Computed values

[PBE+U] monoclinic Bi2Cr3SbO9 (No. 12): volume = 12.3 Å³/atom
[GFN1-xTB (tight binding)] TiMoS3Se (P3m1) (remark: doubtful: it relaxed to a cell whose proportions differ from the given one's by over 8%): calculated band gap = 0.30 eV
[MACE-MPA-0 (machine-learned potential)] hexagonal ordered Na0.5Li0.5Te (No. 194), -1.5% biaxial strain in the (0001) plane: volume = 27.8 Å³/atom
[MACE-MPA-0 (machine-learned potential)] trigonal Al3PAs2 (No. 156): volume = 22.4 Å³/atom
[r²SCAN] Hf2V2GeSi (P4mm): density of states within about 0.2 eV of the Fermi level = 0.391 states/eV per atom
[GGA-PBEsol] tetragonal NbAsO5 (niobium oxide arsenate) (No. 129): electron effective mass = 0.49 m_e
[optB88-vdW] PbSe (lead selenide), 2D sheet, -1.2% biaxial strain in its plane: ionization potential = 4.61 eV
[PET-MAD-S 1.6 (machine-learned potential)] HgZnSe2 (P63mc): elastic constant C44 = 16.82 GPa, Poisson's ratio (Hill average) = 0.335, longitudinal speed of sound in a polycrystal = 3.394 km/s, transverse speed of sound in a polycrystal = 1.690 km/s, elastic Debye temperature = 190.4 K
[GGA-PBE] trigonal HfWVC3 (No. 156): volume = 10.6 Å³/atom
[SevenNet-0 (machine-learned potential)] C15 TiCo2 (Fd-3m), +3% uniaxial strain along [001]: volume = 12.3 Å³/atom [measured: unstrained TiCo2 (Fd-3m): volume = 12.55 Å³/atom (diffraction)]
[revPBE] BiSb5Te9, 2D sheet, +2% uniaxial strain in its plane, at right angles to a shortest lattice vector: calculated band gap = 0.61 eV
[GGA-PBEsol] trigonal Al3As2Sb (No. 156), +1.5% biaxial strain in the (10-10) plane, other dimensions held: hole mass (harmonic mean over directions) = 0.210 m_e, energy relative to the unstrained cell = 5.264 meV/atom, mean in-plane stress, positive in tension = 2.193 GPa